Calculated properties

crystal; space group; system; theory; remark; electron work function [eV]; expt.
TaCrAlC; P-6m2; (11-20) surface, 7.4 Å film; LDA; doubtful; 3.84; -
orthorhombic BaCaGe (100) surface; Pnma, no. 62; slab thickness = 8.5 Å; r2SCAN+SOC; -; 3.50; -
monoclinic WTaAs3 (100) surface; C2/m, no. 12; slab thickness = 11.0 Å; r2SCAN; -; 4.95; -
tetragonal FePtNi2 (100) surface; I4/mmm, no. 139; slab thickness = 5.5 Å; BEEF-vdW; -; 4.99; -
triclinic Mg5Rh4Ga2 (001) surface; P-1, no. 2; slab thickness = 7.5 Å; PBEsol; -; 3.99; -
monoclinic Pd6ZnIn5 (010) surface; C2/m, no. 12; slab thickness = 6.8 Å; BEEF-vdW; doubtful: the k-mesh, or the interpolation on it, may be too coarse; 4.54; -
tetragonal LaCoSb2 (101) surface; P4/nmm, no. 129; slab thickness = 4.0 Å; HSE03; doubtful; 4.25; -
cubic Te (311) surface; Pm-3m, no. 221; slab thickness = 10.5 Å; r2SCAN+D3(BJ)+SOC; -; 4.85; Te (trigonal, P3121): work function = 4.69 eV (ceramic, ultraviolet photoelectron spectroscopy)
Ca3CrN3; Cmcm; (001) surface, 12.5 Å film; PBEsol; -; 2.89; -
B2 ZrCo (110) surface; -; slab thickness = 13.3 Å; r2SCAN; not the ground state; 3.90; -
ZrAg4; -; film with its surfaces parallel to the (110) planes, ~14 Å slab cut parallel to {210} of the cubic parent structure, with Au occupying the outermost Ag sites; MVS; -; 4.67; -
tetragonal SrCo2Ga2 (100) surface; P4/nmm, no. 129; slab thickness = 8.3 Å; PBEsol; -; 3.53; -
orthorhombic TaCo2B4 (100) surface; Immm, no. 71; slab thickness = 7.6 Å; optB86b-vdW; -; 5.35; -
tetragonal La2Sc2Sb2P (100) surface; I4/mmm, no. 139; slab thickness = 7.2 Å; r2SCAN; -; 3.24; -
tetragonal In2AsSb (100) surface; P4/nmm, no. 129; slab thickness = 5.7 Å; HSE06; -; 4.44; -
ScTi4Rh5; P4/mmm; (101) surface, 11.7 Å film; HSE12s; -; 3.60; -
AuAg3; Cmcm; (001) surface, 7.1 Å film; PBEsol; doubtful: the k-mesh, or the interpolation on it, may be too coarse; 4.93; -
tetragonal Sc3PdNi2 (110) surface; P4/mmm, no. 123; slab thickness = 8.9 Å; r2SCAN+rVV10; -; 3.64; -
HfZr2NbN4; R3m; (11-20) surface, 4.8 Å film; r2SCAN; -; 3.32; -
SrMgAu5; I-4m2; (100) surface, 10.7 Å film; HSE06; -; 4.26; -
tetragonal LaY4Au5 (110) surface; P4/mmm, no. 123; slab thickness = 7.5 Å; r2SCAN; -; 3.20; -
tetragonal ScHfCoZn (110) surface; P4mm, no. 99; slab thickness = 4.5 Å; HSE06; -; 3.86; -
MoRu2Co; P-6m2; (11-20) surface, 5.4 Å film; r2SCAN+rVV10; -; 4.40; -
tetragonal NbPd3Zn2 (110) surface; P4/mmm, no. 123; slab thickness = 6.0 Å; r2SCAN; -; 4.46; -
rhombohedral CaCu2Si (11-20) surface; R-3m, no. 166; slab thickness = 8.1 Å; r2SCAN; -; 3.90; -
MnRhTe; -; film with its surfaces parallel to the (110) planes, roughly 11 angstroms thick, using the ordered phase's crystallographic axes, outermost manganese atoms replaced by iron; HSE06; -; 4.44; -
tetragonal Sc3AgIn2 (110) surface; P4/mmm, no. 123; slab thickness = 4.7 Å; r2SCAN+SOC; -; 3.71; -
orthorhombic HfNb2IrO8 (100) surface; Cmmm, no. 65; slab thickness = 10.2 Å; r2SCAN; -; 5.43; -
tetragonal AgZn4 (110) surface; I4/m, no. 87; slab thickness = 4.3 Å; r2SCAN; -; 4.25; -
orthorhombic ScSi (001) surface; Pnma, no. 62; slab thickness = 7.9 Å; PBEsol; -; 3.89; -
hexagonal TaSnSe2 (11-20) surface; P6_3/mmc, no. 194; slab thickness = 5.1 Å; rev-vdW-DF2; -; 4.71; -
Ti3MoCo2; P4/mmm; (101) surface, 8.6 Å film; LDA; -; 4.22; -